At the derived from diffusion Monte Carlo on cohesion (with LDA's fixed nodes) and from the RPA on formation and cohesion (on r2SCAN's orbitals) level, Ba3Si4P6 (P21/m) shows a shortfall of the RPA's cohesive energy of 0.06 eV per atom.
At the DFT-r2SCAN level, CaAs3 (P-1) shows a volume of 23.4 Å³ per atom. When it is measured, the volume is 22.86 Å³/atom (diffraction).
According to DFT-r2SCAN, Ti3ZnC2 MAX phase has a shear modulus of 100 GPa and a Young's modulus of 246 GPa.
According to DFT-r2SCAN, VNiAl (Cmcm) has a shear modulus of 76 GPa and a Young's modulus of 197 GPa.
At the r2SCAN+rVV10 level, RhPS (P213) shows a shear modulus of 118 GPa and a Young's modulus of 290 GPa.
According to DFT-r2SCAN, the (11-2) Sr2SiS4 surface (P21/m) has a surface energy of 0.44 J/m².
At the r2SCAN+rVV10 level, AsSe2 (C2) shows a shear modulus of 9 GPa and a Young's modulus of 24 GPa.
According to DFT-r2SCAN, Sc2(SeO3)3 (P63/m) has a bulk modulus of 20 GPa.
At the G0W0@r2SCAN, before the exciton level, Zn3WN4 (Pmn21) shows a calculated band gap by G0W0, before the exciton of 3.77 eV.
At the DFT-r2SCAN level, ErNiSi (Pnma) shows a density of 8.57 g/cm³, an energy above competing phases of -29 meV/atom and a states at Fermi level of 0.53 per eV per atom.
According to DFT-r2SCAN, the (100) Ta3AlC surface (Pm-3m) has a surface energy of 1.67 J/m².
According to DFT-r2SCAN, V2GaN (P63/mmc) has a volume of 11.7 Å³ per atom.
At the a model fitted to full electron-phonon transport (PBEsol, on bands fitted to HSE06's, with spin-orbit coupling) level, Cu2MgSiTe3S (Cm) (carriers: electrons) shows a best power factor with electrons, as a mean over directions, by a model fitted to full matrix elements of 14 μW/(cm K²).
According to DFT-r2SCAN, Y3Ir7B2 (R-3m) has a calculated band gap of 0.00 eV.
According to derived from r2SCAN and from the RPA on formation and cohesion (on r2SCAN's orbitals), alpha-Al2O3 (R-3c) has a disagreement between the RPA's formation energy and the functional's of 0.102 eV per atom.
According to r2SCAN+U, CaVO2 (I41/amd) has a calculated least direct gap of 2.79 eV.
According to DFT-r2SCAN, Ni2MnTe3 (P21/m) (remark: the magnetic order is undecided) has a net moment of 0.00 μB per atom.
According to DFT-r2SCAN, CoRu3 (P63/mmc) has an energy of formation of 0.13 eV per atom.
At the DFT-r2SCAN level, the (110) Ti2SnO6 surface (C2/m) shows a surface energy of 0.87 J/m².
According to DFT-r2SCAN, ScZr2N3 (P-3m1) has a density of 6.29 g/cm³, an energy above competing phases of 12 meV/atom and a states at Fermi level of 0.26 per eV per atom.
According to DFT-r2SCAN, the (013) ScInS3 surface (Fddd) has a surface energy of 0.41 J/m².
According to DFT-r2SCAN, the (110) surface of Ni2TaGa (Fm-3m) (no spin) has a work function of 4.54 eV.
According to DFT-HSE06, Li2HfWO6 (R3) has a calculated least direct gap of 4.75 eV and a calculated band gap with spin-orbit coupling of 4.53 eV.
At the DFT-r2SCAN level, the (123) V6Mo5Al surface (Immm) shows a work function of 4.68 eV.